Computed values

Ti$_2$Nb$_3$N$_5$ (R$\bar{3}$m, rhombohedral)
functional: MACE-MPA-0 (machine-learned potential)
mean atomic volume: 10.4 Å3/atom

magnesium metagermanate (R32, rhombohedral), (11$\bar{2}$0) biaxial strain, ε = +1.6%
functional: MACE-MPA-0 (machine-learned potential)
mean atomic volume: 10.2 Å3/atom
experiment: unstrained MgGeO3 (C2/c): volume = 10.88 Å³/atom (293 K, diffraction)

scheelite-type strontium tungstate, at 7.5 GPa
functional: MACE-MPA-0 (machine-learned potential)
mean atomic volume: 14.1 Å3/atom

ZrGe$_3$O$_8$ (Immm, orthorhombic)
functional: PBEsol
mean atomic volume: 10.3 Å3/atom